Calculated properties

According to AM05, LiO (space group P-62m, #189) (at a pressure of 9 GPa) has a cell volume per atom of 7.6 Å^3/atom. When LiO (P63/mmc) at ambient pressure is measured, the volume is 8.47 Å³/atom (diffraction). At the DFT-LDA level, SbAlSe3 (space group R3m, #160) shows a cell volume per atom of 22.9 Å^3/atom. At the r²SCAN level, Tl3VO4 (space group Imm2) shows a cell volume per atom of 19.7 Å^3/atom. According to PET-OMAD-S (machine-learned potential), AlCuS2 (space group P-4m2, #115) has a cell volume per atom of 18.0 Å^3/atom. Measurements on AlCuS2 (I-42d) find a volume of 18.57 Å³/atom (diffraction).